Simulation summary

Formula & Space group & Theory & ΔH_f [eV per atom] & experimental value \\
\hline
CaNi4O8 & R-3m & r²SCAN+U & -1.27 & - \\
Ti8C5 & R-3m & r2SCAN meta-GGA & -0.85 & - \\
ScIr3B & Pm-3m & r2SCAN meta-GGA & -0.70 & - \\
La3Ga8 & Immm & r2SCAN meta-GGA & -0.73 & - \\
potassium isocyanate & Ima2 & r2SCAN meta-GGA & -1.08 & - \\
B19 WIr & - & r2SCAN meta-GGA & -0.30 & - \\
La2SnSe & R-3m & r²SCAN+rVV10 & -1.58 & - \\
Mn4CoNi3Ge4 & Pm & r2SCAN meta-GGA & -0.28 & - \\
CaMg5As4 & P-3m1 & r2SCAN meta-GGA & -0.95 & - \\
Mg2ZnS3 & Cmc2_1 & r²SCAN+rVV10 & -1.41 & - \\
Sc5GaTe4 & R-3m & r²SCAN+rVV10 & -1.19 & - \\
Ba2Ir3O9 & I23 & r2SCAN meta-GGA & -1.60 & - \\
Ca2Pd3O8 & R-3m & r2SCAN meta-GGA & -1.43 & - \\
HfTaSe4 & P3m1 & r²SCAN+rVV10 & -1.19 & - \\
xenotime-type scandium orthoarsenate & - & r2SCAN meta-GGA & -2.47 & - \\
Ca2YO3 & Immm & r2SCAN meta-GGA & -3.13 & - \\
TaRh4Al5 & P4/mmm & r2SCAN meta-GGA & -0.98 & - \\
ZnC4H2O4·2H2O & P2_1/c & r²SCAN+rVV10 & -0.92 & - \\
Y4Al2O & I4/mmm & r2SCAN meta-GGA & -1.13 & - \\
ε-dititanium nitride & P4_2/mnm & r2SCAN meta-GGA & -1.46 & formation enthalpy = -397.4 kJ/mol (handbook value quoted as experimental) \\
Mg2B & P-3m1 & r2SCAN meta-GGA & -0.07 & - \\
ZrNb2Al4 & I4/mmm & r2SCAN meta-GGA & -0.47 & - \\
Sr2CaMoO6 & P21/c & r2SCAN meta-GGA & -2.93 & - \\
zinc-blende indium monoarsenide & F-43m & r²SCAN+rVV10 & -0.36 & formation enthalpy = -58.6 kJ/mol (298 K) \\
Zr2Ru5SiB2 & P4/mbm & r2SCAN meta-GGA & -0.77 & - \\
L12 Fe3Ga & Pm-3m & r2SCAN meta-GGA & -0.13 & - \\
cubic zinc monoselenide & - & r²SCAN+rVV10 & -0.83 & formation enthalpy = -163 kJ/mol (298 K) \\
TaBO4 & I41/amd & r2SCAN meta-GGA & -2.93 & - \\
Ba4Y3F17 & P1 & r2SCAN meta-GGA & -4.38 & - \\
BeTe & F-43m & r2SCAN meta-GGA & -0.47 & - \\
thortveitite-type dicalcium diarsenate & C2/m & r2SCAN meta-GGA & -2.27 & - \\
scandium sesquiselenide & Fddd & r2SCAN meta-GGA & -1.97 & - \\